Computed values

formula, space group, case, expt., method, calculated lowest direct band-gap energy E_dir [eV]
zinc-blende CdSe, -, +1.5% (111) biaxial strain, "unstrained CdSe (sphalerite, F-43m): band gap = 1.7 eV (300 K, direct)", PBE, 0.490
ZrSnS4, -, free-standing 2D crystal, -, HSE06, 1.749
rutile-type SiO2, -, -, "optical gap = 8.75 eV (single crystal, 290 K, optical absorption threshold)", LDA, 5.673
RbBiF4, R-3m, in the unit cell of KBiF4, -, HSE06@PBE, 6.096
AgLiTaNbO6, R3, -2% axial strain in the [0001] direction, -, PBE, 2.300
delafossite CuScO2, R-3m, -, "optical gap = 3.88 eV (3-layer polytype, powder, UV-vis absorption spectra)", HSE06, 3.790
ordered Sn0.5Ge0.5Te, R-3m, -, -, HSE06, 0.373
CaZn3O4, Pm, -, -, HSEsol, 2.794